First-principles data

| Crystal | Space group | System | Functional | Remark | Result | measured |
|---|---|---|---|---|---|---|
| tetragonal SnSi2Ge3 | No. 119 | (100) facet, film thickness: 8.1 Å, termination: H | DFT (PBE) | - | surface energy relative to the bulk and H2 molecules 0.152 J/m² | - |
| Zr3Ge3N8 | R-3m | neutral Zr vacancy (6-fold site), 28-atom cell | DFT (PBE) | - | net spin moment of the cell 3.996 μB; largest spin moment on one atom 0.563 μB | - |
| CsCl-type LiAg | Pm-3m | (110) surface, 11.2 Å film | DFT (PBE) | - | mean distance to the nearest neighbour 2.709 Å; distance between the film's outermost nuclei 9.265 Å; shortest distance between two atoms 2.645 Å | - |
| chalcopyrite lithium indium telluride | - | neutral indium monovacancy, 32-atom supercell, elemental reference states | DFT (PBE) | - | formation energy 3.7 eV | - |
| TiMoN2 | P-3m1 | O substituting for N, 1 in 18 | DFT (PBEsol) | - | density of states within about 0.4 eV of the Fermi level 0.312 states/eV per atom | - |
| trigonal FeCuOSe | No. 156 | (11-20) facet, 5.2-Å-thick slab | DFT (PBE) | not the ground state | largest spin moment on one atom 3.268 μB | - |
| orthorhombic Si5GeC2Sn2 | No. 44 | - | DFT (r2SCAN) | doubtful: it includes the strain energy of another functional's geometry | formation energy 0.5 eV/atom | - |
| tetragonal MoWGe2Si2 | No. 99 | - | PET-OMAD-S (machine-learned potential) | - | shear modulus (Hill average) 147.3 GPa; Young's modulus (Hill average) 352.2 GPa; elastic constant C11 351.2 GPa; elastic constant C12 113.9 GPa; elastic constant C13 94.19 GPa; elastic constant C33 430.9 GPa | - |
| orthorhombic Sn2AsBr | No. 31 | - | r2SCAN+rVV10 | - | hole mass (harmonic mean over directions) 0.281 m_e | - |
| monoclinic TiGeSi | No. 15 | (001) facet, 8.6-Å-thick slab | DFT (PBEsol) | - | mean distance to the nearest neighbour 2.526 Å; distance between the film's outermost nuclei 6.822 Å; shortest distance between two atoms 2.440 Å | - |
| cubic SnFe3 | No. 225 | - | revTPSS | - | density of states within about 0.4 eV of the Fermi level 0.858 states/eV per atom; spin polarisation near the Fermi level -42.93 %; largest spin moment on one atom 2.551 μB | SnFe3 (P63/mmc): ordered moment 2.27 μB (single crystal, for Fe, 2 K, SQUID saturation magnetisation per Fe) |
| alpha-NaFeO2-type HfSrN2 | - | (11-20) facet, 6.6-Å-thick slab | DFT-LDA | - | surface energy 1.7 J/m2 | - |